- In2ZrN2S2 in P-6m2: BLYP theoretical band gap 0.00 eV
- Zr2CuSe4 in Fd-3m: PET-OMAD-S (machine-learned potential) compression modulus 82 GPa
- SiTiN2 in R-3m: SevenNet-l3i5 (machine-learned potential) lowest zone-center optical phonon frequency (negative if imaginary) 235.3 cm⁻¹
- Sn3SiO8 in Immm: PBEsol hole effective mass m_h* harmonically averaged over directions 1.379 m_e, Hill shear modulus 90.26 GPa, E_VRH 236.1 GPa
- Mg3Al2N4 in C2/c, +2% biaxial strain in the (100) plane: LDA (remark: doubtful) hole effective mass m_h* harmonically averaged over directions 0.722 m_e
- FeCo2Si in Fm-3m, -0.5% biaxial strain in the (001) plane: PBEsol (remark: doubtful) density of states within about 0.2 eV of the Fermi energy 0.882 states/eV per atom, spin polarization near E_F -57.68 %
- AlGa3N4 in Imm2: PBE+D3(BJ) theoretical min. direct gap 1.276 eV; vs experiment: AlGa3N4 (alloy, P63mc): band gap 3.95 eV (film, 106 nm, 300 K, spectroscopic ellipsometry)
- PtNiCu4Ga4 in P4mm: r2SCAN (remark: doubtful: the k-mesh, or the interpolation on it, may be too coarse) density of states within about 0.2 eV of the Fermi energy 0.409 states/eV per atom
- PbCdTe2 in R-3m, -1.2% uniaxial strain along [0001]: PBEsol density of states within about 0.2 eV of the Fermi energy 0.113 states/eV per atom
- NbMoSe3Te, sheet: r2SCAN density of states within about 0.2 eV of the Fermi energy 0.501 states/eV per atom
- BaZrO3 in I4/mcm: PBE lattice parameter a 5.990 angstrom, lattice parameter c 8.473 angstrom, density 6.042 g cm⁻³, average nearest-neighbor distance 2.288 angstrom; vs experiment: BaZrO3 (cubic perovskite, Pm-3m): density 6.24 g/cm³
- ZrSiGe2 in P3m1: rSCAN (remark: doubtful: it includes the strain energy of another functional's geometry) formation energy per atom 0.28 eV atom⁻¹
- high-temperature clinoenstatite (MgSiO3) in C2/c: WC (remark: doubtful: it includes the strain energy of another functional's geometry) energy relative to the Pbcn phase 2.78 meV per atom
- CuSn4 in Ccce, -3% [010] uniaxial strain: SCAN axial stress under uniaxial loading (tensile positive) -2.607 GPa
- NbTiCN in R3m: AM05 volume per atom 10.3 Å^3/atom
- Mo in Fm-3m: rVV10 (remark: doubtful: the cell is unstable against strain in DFT) C11 104.0 GPa, C12 299.1 GPa, C44 -17.22 GPa
- Cd3In2SiO8 in Cm, under biaxial strain of +2% in the (100) plane: PBE longest center-to-vertex distance in the In coordination polyhedron 2.569 angstrom, perpendicular strain ε_⊥ along the (100) normal -1.761 %
- Ti2Zr2MoC5 in R3m: PBEsol volume per atom 11.0 Å^3/atom
- HfNb2O6 in I4/mmm: MACE-MPA-0 (machine-learned potential) (remark: without LO-TO splitting) ω_max(Γ) 610 cm⁻¹
- SiGe3O8 in Immm: LDA hole effective mass m_h* harmonically averaged over directions 1.238 m_e
- La2FeScO6 in P4/mmm: MACE-MPA-0 (machine-learned potential) volume per atom 12.8 Å^3/atom
- α-lithium nitride, under biaxial strain of +1% in the (0001) plane, other dimensions fixed: AM05 electron band mass 0.28 m_e
- Na8Cu3Mn2O10 in Cm: r2SCAN total magnetic moment per atom 0.48 Bohr magnetons per atom
- PtSSe, free-standing 2D crystal, biaxial strain ε_∥ = -1%: MS2 (remark: doubtful) E_vac − E_VBM 6.54 eV